DFT results

According to HSE06, monoclinic Pt$_5$Cu(100) surface [C2/m] (17.4 Å slab) (remark: doubtful: it includes the strain energy of another functional's geometry) has a γ$_{surf}$ of 1.94 J m-2.

At the PBEsol level, tin incorporated on the indium sublattice (next to 4 As) in tetragonal In$_5$AlP$_4$As$_2$ [P$\bar{4}$m2] (1 of 20 replaced) shows a substitutional energy of 0.87 eV.

At the r2SCAN level, molybdenum incorporated on the chromium sublattice in tetragonal Ta$_3$CrC$_4$ [P4/mmm] (1 of 4 replaced) (remark: doubtful: it includes the strain energy of another functional's geometry) shows a substitutional energy of -0.02 eV.

According to optB88-vdW, tetragonal Ti$_5$Au$_2$Al(100) surface [I4/mmm] (10.0 Å slab) has an electron work function of 4.24 eV.

According to HSE12, tetragonal Ag$_9$Cu(101) surface [P4/m] (13.5 Å slab) (remark: doubtful: it includes the strain energy of another functional's geometry) has a γ$_{surf}$ of 0.97 J m-2.

According to r2SCAN, an ultrathin sheet of Ni$_3$GaTe$_2$ has a mean density of states in a window of roughly ±0.4 eV centred on E$_F$ of 0.578 states/eV per atom.

At the r2SCAN level, tantalum incorporated on the calcium sublattice (next to 6 Ge) in hexagonal CaInGe [P6$_3$/mmc] (1 of 12 replaced) shows a mean density of states in a window of roughly ±0.4 eV centred on E$_F$ of 0.286 states/eV per atom.

At the r2SCAN level, vanadium incorporated on the indium sublattice in rock-salt InSe [Fm$\bar{3}$m] (25% V doping) shows a lattice parameter a of 5.751 Å, a mean dopant–neighbour distance over the 6 closest atoms of 2.876 Å and a ΔV$_{atom}$/V$_{atom}$ of -5.520 %.

At the PBEsol level, the (010) surface of Nb2NiAs [P21/m] (3.6 Å film) shows a γ$_{surf}$ of 2.32 J m-2.

At the PBEsol level, La3AuZn2 [P4/mmm] shows a calculated VBM–CBM gap of 0.00 eV.

According to vdW-DF, monoclinic Ag$_4$Zn [C2/m] has a mean density of states in a window of roughly ±0.4 eV centred on E$_F$ of 0.255 states/eV per atom.

According to HISS, the (110) surface of Fe2Ge [I4/mmm] (10.8 Å film) has a calculated VBM–CBM gap of 0.00 eV.

According to r2SCAN+rVV10, tungsten incorporated on the chromium sublattice in hexagonal CrSi$_2$ (1 of 9 replaced) has a substitutional energy of 0.31 eV.

According to PBEsol, hexagonal ThPtIn(10$\bar{1}$0) surface [P$\bar{6}$2m] (13.0 Å slab) has a mean density of states in a window of roughly ±0.2 eV centred on E$_F$ of 0.694 states/eV per atom.

According to r2SCAN, the (010) surface of BaMo2F8 [Immm] (12.5 Å film) (remark: not the ground state) has a calculated VBM–CBM gap of 1.95 eV.

According to PBEsol, orthorhombic Hf$_3$Zr$_6$N [Cmc2$_1$] has a mean density of states in a window of roughly ±0.4 eV centred on E$_F$ of 0.830 states/eV per atom.

According to optB88-vdW, the (11-20) surface of δ-Pd2Al3 [P-3m1] (6.3 Å film) has an electron work function of 4.59 eV.

At the HSE06 level, the (110) face of perite (PbBiO$_2$Cl) (10.2 Å slab) shows a calculated smallest direct gap of 3.333 eV. In the lab, PbBiO2Cl (Cmcm) shows an optical gap of 2.45 eV (at an unstated temperature, by diffuse reflectance, on a powder).

At the DD-RSH-CAM level, Sb substituting for Te (site 3 of 4) in Cd6SSeTe4 [P3m1] (1 in 12) (remark: doubtful) shows a calculated largest energy gap near the Fermi level of 0.623 eV, a net spin magnetisation per cell of 0.000 Bohr magnetons and a highest spin magnetic moment among all atomic sites of 0.000 Bohr magnetons.

At the PBEsol level, molybdenum incorporated on the niobium sublattice in tetragonal Rb$_2$NbSeCl$_5$ [I4mm] (1 of 4 replaced) shows a net spin magnetisation per cell of 1 Bohr magnetons and a highest spin magnetic moment among all atomic sites of 0.873 Bohr magnetons.

According to HSEsol, SnGeSi6 [P-42m] has a calculated VBM–CBM gap of 0.60 eV.

At the MACE-MPA-0 (machine-learned potential) level, tetragonal RuPt$_4$Pd$_3$ [I4/mmm] shows an atomic volume of 15.2 Å^3/atom.

According to vdW-DF-C09, VB2F8 [C2/m] has a highest spin magnetic moment among all atomic sites of 2.753 Bohr magnetons.

According to PBEsol, In substituting for Ge (next to 1 Ge and 3 Si) in SnGeSi4 [P3m1] (1 in 6) has a substitutional energy of 0.51 eV.

According to HSE06, SrAu3Sn2 [C2/m] has a calculated VBM–CBM gap of 0.00 eV.

At the HSE06 level, Sb substituting for Cd in Cd2GeAs4 [Pnma] (1 in 8) (remark: doubtful: it includes the strain energy of another functional's geometry) shows a substitutional energy of 1.82 eV.

According to r2SCAN+D3(BJ), an ultrathin sheet of monoclinic Ta$_2$Mo$_3$S$_{10}$ [Cm] (1 layer thick) has an electron work function of 6.02 eV.

At the HSE06 level, rhombohedral SmTlS$_2$ [R$\bar{3}$m] shows a mean density of states in a window of roughly ±0.2 eV centred on E$_F$ of 0.768 states/eV per atom, a spin polarization P close to the Fermi level of 89.10 % and a highest spin magnetic moment among all atomic sites of 5.307 Bohr magnetons.

At the r2SCAN level, hexagonal MnFeSi [P$\bar{6}$2m] shows an atomic volume of 12.1 Å^3/atom.

According to optPBE-vdW, tetragonal ThZn$_4$(100) surface [I4/mmm] (6.3 Å slab) has an electron work function of 4.13 eV.

According to PET-MAD-S 1.6 (machine-learned potential), Sc5Ag4Cd [P4/mmm] has an atomic volume of 20.4 Å^3/atom.

According to r2SCAN, the (11-20) surface of Cs3K2AuAs2 [R-3m] (6.0 Å film) has a mean NN distance of 3.002 Å, a z$_{max}$ − z$_{min}$ of the slab's atomic positions of 4.179 Å and a minimum nearest-neighbour distance of 2.481 Å.